First-principles data

Compound, Symmetry, Functional, Average volume per atom [Å³ per atom], experiment
InZnNb4C2, P-6m2, DFT (r2SCAN), 15, -
C6H4O2NBr, P-1, r2SCAN+rVV10, 11, "volume 11.70 Å³/atom (100 K, diffraction)"
La4NiAl, P21/m, DFT (r2SCAN), 29, -
EuRu2GeAs, I4mm, DFT (r2SCAN), 18, -
U3BiTl2O12, R-3m, DFT (r2SCAN), 20, -
CaB2S3O13, P21/m, DFT (r2SCAN), 11, -
Cs6HCl3F2, C2/m, r2SCAN+rVV10, 34, -
AlFeGe, P4/nmm, DFT (r2SCAN), 15, -
AcTeBr, Pnma, r2SCAN+rVV10, 33, -
IrFe3, P4/mmm, DFT (r2SCAN), 13, -
Sc5Sb3, P63/mcm, DFT (r2SCAN), 23, -
IrRhRuTi, Pmmm, DFT (r2SCAN), 14, -
InCo5Y5, Cmcm, DFT (r2SCAN), 21, -
C20H10CoN12, P-1, r2SCAN+rVV10, 11, "volume 12.17 Å³/atom (298 K, diffraction)"
BiLaSrBaO6, P-1, DFT (r2SCAN), 17, -
Pt2PdSn, P4/mmm, DFT (r2SCAN), 16, -
Ba3PtZn3, C2/m, DFT (r2SCAN), 31, -
C14H11N2O11Tb, P-1, r2SCAN+rVV10, 10, -
Rb2PbHgF6, Fm-3m, DFT (r2SCAN), 20, -
V3Sn2Fe3Li4O16, P1, r2SCAN+U, 10, -
In4AuLa5, P4/mmm, DFT (r2SCAN), 30, -
IrFrF6, C2/m, DFT (r2SCAN), 20, -
Ag2PdF4, I4/mmm, DFT (r2SCAN), 15, -
Co3VSc2, R-3m, DFT (r2SCAN), 14, -